According to HSE06@PBE, alpha-LiH2N in I-4 (-4.5% biaxial strain in the (110) plane) has a calculated minimum direct band gap of 5.203 eV.

According to DFT (r2SCAN), PdAu in R-3m (remark: doubtful) has an electronic DOS in a window of about ±0.2 eV centered on the Fermi energy of 0.578 states/eV per atom.

According to PBE+D3, AuBr (gold(I) bromide) in I4_1/amd has a harmonic mean of the directional hole effective masses of 0.741 mₑ.

At the PET-OMAD-S (machine-learned potential) level, P2TeO8 in Pnnm (+1.5% biaxial strain in the (001) plane) shows an E_strained − E_unstrained of 1.235 meV/atom and a ⟨σ∥⟩ (tension positive) of 0.986 GPa.

At the DFT-PBEsol level, Zr3Ti4N7 in C2/m shows a lowest zone-centre optic mode frequency (negative when imaginary) of 138.6 cm⁻¹.

At the DFT-PBE level, ordered AlAs0.8Sb0.2 in R3m shows a harmonic mean of the directional hole effective masses of 0.262 mₑ.

According to SevenNet-0 (machine-learned potential), Pt3NiGe2Si2 in Pm has a G_VRH of 25.41 GPa and an E_VRH of 72.12 GPa.

According to PBE+U, MnCoV4O12 in C2 has a largest on-site spin moment of 4.560 Bohr magnetons.

Experimentally, unstrained Zr0.5Ti0.5O2 (alloy, Pbcn) has a band gap of 3.65 eV (diffuse reflectance at room temperature). At the DFT-PBEsol level, ordered Zr0.5Ti0.5O2 in Cmmm (-0.8% biaxial strain in the (100) plane) shows a calculated minimum direct band gap of 2.290 eV.

According to PBE+U, MgMnSe2 in Cm (on the lattice of MgMnS2) has a largest on-site spin moment of 4.385 Bohr magnetons.

At the DFT-PBEsol level, CsKMgSe2 in P-4m2 shows a lowest zone-centre optic mode frequency (negative when imaginary) of 53.81 cm⁻¹, a mean electronic dielectric constant ε∞ of 4.572 and a mean long-wavelength refractive index of 2.138.

At the DFT (LDA) level, TiTeSe in P3m1 (on the lattice of PdTeSe) (remark: doubtful) shows an electronic DOS in a window of about ±0.2 eV centered on the Fermi energy of 0.583 states/eV per atom.

At the DFT (LDA) level, ZnIn5 in R32 shows an electronic DOS in a window of about ±0.2 eV centered on the Fermi energy of 0.456 states/eV per atom.

According to SevenNet-0+D3(BJ) (machine-learned potential), NaMgHI2 in P2/m has a formation energy of -1.01 eV per atom.

Experiment gives MnTe (P63/mmc) a volume of 25.70 Å³/atom (300 K, diffraction). At the DFT-PBEsol level, MnTe in Fm-3m (remark: not the ground state) shows a cell volume per atom of 21.8 Å³/atom.

According to DFT-PBEsol, LiCuF2 in P4/mmm (remark: doubtful) has an electronic DOS in a window of about ±0.2 eV centered on the Fermi energy of 0.191 states/eV per atom.